- zincblende boron monophosphide, -1% uniaxial strain along [111]: PBEsol a 4.511 Å, mass per unit volume 3.025 g/cc, mean NN distance 1.944 Å, shortest B–neighbor distance in the first coordination shell 1.944 Å, longest B–neighbour distance in the first coordination sphere 1.956 Å, mean ε<sub>trans</sub> 0.100 %; vs measured: unstrained BP (F-43m): a = 4.538 Å; unstrained BP (sphalerite, F-43m): density 2.97 g/cm³ (theoretical (X-ray) density)
- h-TiAl<sub>2</sub>: PBEsol a 3.901 Å, unit cell dimension b 12.05 Å, cell parameter along the c axis 3.972 Å, mass per unit volume 3.621 g/cc, mean NN distance 2.710 Å; vs measured: a = 3.959, b = 12.094, c = 4.032 Å (diffraction, on the paper's own axes); TiAl2 (I41/amd): density 3.512 g/cm³ (X-ray density)